First-principles data

According to r²SCAN, PdNiSi2 (P2_1/m) (+1.5% isotropic strain within the (001) plane) has a density of states within about 0.4 eV of the Fermi level of 0.271 states/eV per atom.

According to PET-MAD-S 1.6 (machine-learned potential), delafossite CuInO2 (R-3m) has a volume of 13.7 Å³/atom. Experiment gives it a volume of 13.60 Å³/atom (diffraction).

At the r²SCAN level, vacancy-ordered double perovskite rubidium hexabromostannate shows a computed smallest direct gap of 1.678 eV.

At the GGA-PBE level, HfSnSi2O8 (I-4m2) shows a lattice constant a of 6.626 Å, a lattice constant c of 6.066 Å, a density of 6.002 g/cm³ and a mean distance to the nearest neighbour of 1.731 Å.

At the PET-OMAD-S (machine-learned potential) level, AgZn2GaS4 (Pmn2_1) shows a volume of 20.1 Å³/atom.

According to DFT-LDA, manganese (Mn) (I4/mmm) (remark: doubtful) has a net magnetic moment of 0.00 μB/atom.

At the GGA-PBE level, BaSrSnTiO6 (Pmm2) shows a formation energy of -2.63 eV/atom.

At the GGA-PBEsol level, CsCl-type ruthenium monosilicide (Pm-3m) (remark: without LO-TO splitting) shows a highest zone-center phonon frequency of 238 cm-1.

At the HSE06@PBE level, Mg5ZnO6 (C2/m) (+2% isotropic strain within the (001) plane) shows a computed band gap of 5.07 eV.

At the AM05 level, PdAu6CuIn2 (P3m1) (remark: doubtful: it includes the strain energy of another functional's geometry) shows a formation energy of 0.05 eV/atom.

At the PBE+U level, Sr4Fe9O17 (C2) shows a lattice constant a of 10.79 Å, a lattice constant b of 6.183 Å, a lattice constant c of 11.82 Å and a β of the conventional cell of 98.60 °.

According to WC, HfZrO4 (P-4m2) (+1% biaxial strain in the (001) plane) has an energy relative to the unstrained cell of 4.008 meV/atom and a mean in-plane stress, positive in tension of 5.757 GPa.

According to r2SCAN+rVV10, TiNaTeSe (R3m) (at 8 gigapascals) has a density of states within about 0.2 eV of the Fermi level of 0.600 states/eV per atom and a mean Fermi velocity of 3.236 10⁵ m/s.

At the GGA-PBEsol level, ZrGe3O8 (C222) (-3% isotropic strain within the (100) plane) shows a mean electron effective mass of 0.40 m_e.

According to PET-OMat-S (machine-learned potential), nickel trialuminide (NiAl3) (R-3m) (uniaxially strained by +1.5% along [0001]) has a volume of 14.5 Å³/atom.

According to rVV10, TaNbCN (Pmm2) has a volume of 11.5 Å³/atom.

According to EAM (force field), Co2NiCu2 (R3m) has a shear modulus (Hill average) of 63.51 GPa, a Young's modulus (Hill average) of 166.4 GPa, an elastic constant C11 of 260.4 GPa, an elastic constant C12 of 105.1 GPa, an elastic constant C13 of 79.52 GPa and an elastic constant C33 of 267.8 GPa.

At the GGA-PBEsol level, MnFeNi (I4mm) (-1.5% biaxial strain in the (001) plane) (remark: doubtful) shows a volume of 10.3 Å³/atom.

According to GGA-PBE, Sc4AlN5 (I4/mmm) (uniaxially strained by +1% along [100]) has an energy relative to the unstrained cell of 1.174 meV/atom and a uniaxial stress, positive in tension of 3.662 GPa.

According to GGA-PBE, hcp cadmium (P6_3/mmc) has a volume of 22.9 Å³/atom. As measured, it has a volume of 21.59 Å³/atom (diffraction).

At the r2SCAN+D3(BJ) level, ZrSnSSe3 (P3m1) (+2.4% biaxial strain parallel to (0001), zero out-of-plane strain) shows a hole mass (harmonic mean over directions) of 0.737 m_e, an energy relative to the unstrained cell of 12.73 meV/atom and a mean in-plane stress, positive in tension of 3.254 GPa.

At the PET-OMat-S (machine-learned potential) level, Nb4C3N (Pm-3m) (fixed Zr4C3N cell) shows a bulk modulus of 158 GPa.

At the MACE-MPA-0+D3(BJ) (machine-learned potential) level, GaAl3O6 (R-3) (R-3 configuration, 50% heteroatomic pairs) shows a formation energy of -2.96 eV/atom.

At the r²SCAN level, Zn4S3Se (Pm) shows a lattice constant a of 6.325 Å, a lattice constant b of 3.851 Å, a lattice constant c of 6.674 Å, a density of 4.460 g/cm³, a mean distance to the nearest neighbour of 2.345 Å and a β of the conventional cell of 90.02 °.

According to PET-OMAD-S (machine-learned potential), beta-tin Si (I41/amd) (-1.2% uniaxial strain along [110]) has an energy relative to the unstrained cell of 1.173 meV/atom and a uniaxial stress, positive in tension of -2.053 GPa.

According to r²SCAN, Cu2ZnSnO4 (P4mm) (remark: doubtful: it includes the strain energy of another functional's geometry) has a formation energy of -0.89 eV/atom.

According to PBEsol+U, 4H-zinc sulfide (P6_3mc) (+1.5% biaxial strain parallel to (0001), zero out-of-plane strain) has a mean electron effective mass of 0.17 m_e. Measurements on unstrained ZnS (hexagonal (C6v)) find an electron mass of 0.28 m_e (single crystal).

At the GGA-PBE level, a sheet of chromium sulfide bromide (CrSBr) (uniaxial strain ε_yy = +2.4%, y in-plane and ⊥ shortest lattice vector) shows an ionization energy of 5.95 eV.

At the r²SCAN level, CaIn2 (P6_3/mmc) (+2.4% isotropic strain within the (0001) plane) shows a lattice constant a of 5.021 Å, a lattice constant c of 7.725 Å, a density of 5.312 g/cm³, a mean distance to the nearest neighbour of 3.093 Å, a shortest distance from Ca to its first shell of neighbours of 3.288 Å and a longest distance from Ca to its first shell of neighbours of 3.862 Å. In experiments on unstrained CaIn2 (CaIn2 type, P63/mmc), a = 4.9, c = 7.75 Å.

At the PBE+D3(BJ) level, WSSe (P-3m1) shows a formation energy of -0.74 eV/atom.

At the GGA-PBE level, a sheet of Nb3S4Se2 shows a density of states within about 0.2 eV of the Fermi level of 0.769 states/eV per atom.

According to GGA-PBEsol, La2In (P6_3/mmc) has a volume of 31.0 Å³/atom.